Simulation summary

ReO3F (space group Cmc21, no. 36)
functional: HSE06
calculated minimum direct band gap: 3.66 eV

RuNbAs (space group Pnma, no. 62), (210) surface plane
functional: PET-MAD, on structures that it relaxed and DFT didn't
remark: on (210), nearest to Nb
dissociative adsorption energy of N2 with fragments on neighboring sites, relaxed and evaluated with a machine-learned potential: -0.37 eV

PtCaSi3 (space group I4mm, no. 107)
functional: r2SCAN
E_form: -0.68 eV per atom

Si: silicon with 1 B added and 4 Si removed, in charge state −2, structure 2e0083
functional: PBEsol
relative energy (starting structure = 0): -1.65 eV

RaBaH4 (space group Pmc21)
functional: r2SCAN
calculated minimum direct band gap: 3.75 eV

SiO2: α-quartz with 1 N and 1 O added, structure 768744
functional: PBEsol
relative energy (starting structure = 0): -3.25 eV

Th3BaCN3 (space group Pm-3m, no. 221)
functional: PBE
atomic volume: 19.0 Å³ per atom

Lu2CCl2 (space group R-3m)
functional: r2SCAN+rVV10
net magnetic moment μ: 0.00 Bohr magnetons per atom

LaBS3 (space group Pna21, no. 33)
functional: r2SCAN
density ρ: 3.84 g/cm3
decomposition energy ΔEd (compound minus competing phases): -52 meV atom⁻¹
cohesion energy: 5.35 eV per atom

Pb3Pd5Rb (space group P4/mmm, no. 123), (001) surface plane, a different cut
functional: r2SCAN
E_surf: 0.47 J m-2

Tm2S3 (space group Pnma, no. 62)
functional: r2SCAN
remark: 4f moments left out
net magnetic moment μ: 0.00 Bohr magnetons per atom

hexagonal LiKSO4
functional: r2SCAN
atomic volume: 14.1 Å³ per atom
measured: volume 14.12 Å³/atom (diffraction)